DFT results

compound; symmetry; system; theory; result; observed
TaVCN; Pmm2, No. 25; at 4 gigapascals; PBE; "DOS within ~0.2 eV of E_F 0.714 states/eV per atom; mean Fermi speed 2.708 10⁵ m/s"; -
YGa₂; P6/mmm, No. 191; -; PBEsol; volume 20.2 Å³/atom; volume = 21.10 Å³/atom (diffraction)